Calculated properties

DFT (LDA) gives ilmenite-type BiNaO₃ an average volume per atom of 14.0 Å³/atom. In experiments on it, the volume is 14.30 Å³/atom (diffraction). SevenNet-0 (machine-learned potential) predicts that CGeSi₂ in P3m1, trigonal (remark: doubtful: it relaxed to a cell whose proportions differ from the given one's by over 8%) has an average volume per atom of 14.8 Å³/atom. rev-vdW-DF2 predicts that MgO₂Sn in P4mm, tetragonal has an average volume per atom of 18.0 Å³/atom. DFT-PBEsol gives O₄PTi in Cmcm, orthorhombic an average volume per atom of 10.6 Å³/atom. Experimentally, it has a volume of 11.09 Å³/atom (diffraction). PET-OMAD-S+D3(BJ) (machine-learned potential) gives AlGaN₂ in P3m1, trigonal (P3m1 chemical order, 50% hetero-pairs) an average volume per atom of 10.7 Å³/atom. DFT (r2SCAN) predicts that rock-salt BrLi in Fm3̄m, cubic (under 1 GPa pressure) has an average volume per atom of 19.7 Å³/atom. When BrLi (Fm-3m) at ambient pressure is measured, the volume is 20.81 Å³/atom (diffraction). DFT-PBE predicts that LiPdPt₆ in P4/mmm, tetragonal (under uniaxial strain of -2% in the [001] direction) has an average volume per atom of 15.0 Å³/atom. DFT (r2SCAN) predicts that CaCd2Sb2 in P-3m1 has an average volume per atom of 29.0 Å³/atom. As measured, it has a volume of 28.44 Å³/atom (diffraction).